DFT (r2SCAN) predicts that RbZnP3O9 (R32) has a Zn NQCC (absolute value) of 1.90 MHz, a highest pure quadrupole resonance frequency of zinc of 0.570 MHz, an electric field gradient V_zz at P of -8.35 ×10²¹ V/m² and an asymmetry parameter η of the P EFG tensor of 0.40.

DFT (r2SCAN) gives Cu2PtSi (Immm) an elastic stiffness C44 of 60.7 GPa, an elastic stiffness C55 of 65.2 GPa and an elastic stiffness C66 of 105 GPa.

r2SCAN+SOC gives LiAlSi2O6 (P21/c) a r2SCAN+SOC band gap of 6.46 eV.

Measurements on SrZnO2 (Pnma) find a band gap of 3.95 eV (nanostructure, optical absorption edge). r2SCAN+SOC predicts that SrZnO2 (Pna21) has a r2SCAN+SOC band gap of 2.50 eV.

DFT (r2SCAN) gives Sc2WRuC3 (Cm) a ⟨q_Bader⟩(Sc) of 1.69 e, a ⟨q_Bader⟩(W) of 1.12 e, a ⟨q_Bader⟩(Ru) of 0.24 e and a ⟨q_Bader⟩(C) of -1.58 e.

DFT (r2SCAN) predicts that TiV2Si6 (C222) has a CIE 1976 lightness of 76, an a* coordinate in CIELAB color space of 2, a CIELAB b* of 5 and a C* of 5.

r2SCAN+rVV10 gives Rb6MgBr8 (Fm-3m) an electron band mass of 0.44 m₀.

DFT (r2SCAN) gives Zr4C2Te (R-3m) a DOS-weighted average of E − E_F over occupied Te 5p states of -4.11 eV.

DFT (r2SCAN) predicts that TiVMo6 (P4/mmm) has a width of the photon-energy range with hyperbolic dispersion of 0.00 eV and a mean ε2 over 800–2500 nm (interband only, no Drude term) of 43.

DFT (r2SCAN) predicts that Ba3Pd2ScO9 (P-3m1) has an atomic volume of 13.4 A^3/atom.

DFT (r2SCAN) predicts that La2CuNpS5 (Cmc21) has a magnetic moment at the Np site of 3.54 Bohr magnetons.

DFT (r2SCAN) gives Na2Ni2ZrS4 (P-1) an enthalpy of formation of -1.20 eV atom⁻¹.